Calculated properties

Compound  Symmetry  System  Functional  Remark  Mean atomic volume [Å³/atom]  measured
SnGeC2  Cm  -  PET-MAD-S 1.6 (machine-learned potential)  -  13.9  -
Y6CoBr10  P-1  -3% uniaxial strain along [100]  DFT-PBEsol  doubtful: the cells may differ in a second way, such as a distortion that only some of them made, so their differences needn't come from the stated change  29.5  -
SnSrTi₂O₆  Amm2, orthorhombic  -  MACE-MPA-0 (machine-learned potential)  -  12.8  -
Be₂NiCdAl₂  Pm, monoclinic  at p = 12 GPa  PET-MAD-S 1.6 (machine-learned potential)  -  12.6  -
ZrHfSe₄  P4̄m2, tetragonal  -  CHGNet 0.3.0+D3(BJ) (machine-learned potential)  -  22.8  -
In₅AlP₆  Cm, monoclinic  -1.5% [001] uniaxial strain  SevenNet-0 (machine-learned potential)  -  25.3  -
VTiSiN  R3m, rhombohedral  at p = 1.5 GPa  DFT-PBE  -  12.1  -
Ba2BiTaO6  R-3  -  r2SCAN+D3(BJ)-ATM  -  15.7  -
C15 ZrV₂  Fd3̄m, cubic  +1.2% (001) biaxial strain  DFT-r2SCAN  -  16.5  unstrained ZrV2 (Fd-3m): volume = 17.09 Å³/atom (diffraction)
HfZr2TiO8  C222  C222 order with 50% unlike pairs  DFT-r2SCAN  -  13.5  -
RhCo₃  Pm3̄m, cubic  -  DFT-PBE  -  11.9  -
InAl₂As₂Sb  Imm2, orthorhombic  +1.6% [010] uniaxial strain  PET-OMAD-S (machine-learned potential)  -  26.5  -
KBiO₂  R3̄m, rhombohedral  -  DFT-PBEsol  -  17.2  KBiO2 (C2/c): volume = 18.92 Å³/atom (diffraction)
Ga₃AlO₆  Cm, monoclinic  at p = 8 GPa  SevenNet-0 (machine-learned potential)  -  10.2  -
GaAlAsSb  P3m1, trigonal  at p = 1 GPa  DFT-PBE  -  26.4  -
CoNi₃Si₄  Pm, monoclinic  -  CHGNet 0.3.0 (machine-learned potential)  doubtful: it relaxed to a cell whose proportions differ from the given one's by over 8%  12.0  -
ScGaN₂  P3m1, trigonal  -  DFT-PBE  -  13.2  -
Ru₅Co  P3̄m1, trigonal  -  DFT-PBE  -  13.3  -
TiNbCu₄  Amm2, orthorhombic  -1% (001) biaxial strain  PET-OMat-S (machine-learned potential)  -  13.6  -
3C-silicon carbide  F4̄3m, cubic  -0.5% (001) biaxial strain  DFT-PBEsol  -  10.3  unstrained SiC (F-43m): volume = 10.35 Å³/atom (diffraction)
BiPF₁₀  P1̄, triclinic  -  PBE+D3  -  15.1  -
WSTe  R3m, rhombohedral  at p = 4 GPa  vdW-DF-cx  -  20.1  -
ZnTe  F-43m  -  DFT-PBEsol  -  28.0  volume = 28.22 Å³/atom (diffraction)
Mn₄Ru₂Co₉Si₅  R3̄m, rhombohedral  -  DFT-PBE  -  11.5  -